formula	symmetry	case	functional	remark	result	experiment
CoNi3Si8	Pm-3m, no. 221	neutral Si vacancy, 24-site supercell, all Δμ = 0 relative to the elemental phases	SCAN	doubtful: it includes the strain energy of another functional's geometry	defect formation enthalpy ΔHf 1.70 eV	-
boron nitride	P-6m2, no. 187	isolated sheet, 4L	rev-vdW-DF2	-	computed band gap Eg 4.29 eV	BN (P-6m2): optical gap = 5.83 eV (film, 1 layer, UV-vis absorption)
ordered CdS0.2Se0.8(100) surface	Imm2, no. 44	film 4.3 angstroms in thickness	r2SCAN	-	conduction band minimum below the vacuum level 3.71 eV	-
ZnCdGe2As4	I-4, no. 82	-	PBE	-	cell volume per atom 25.0 Å^3/atom	-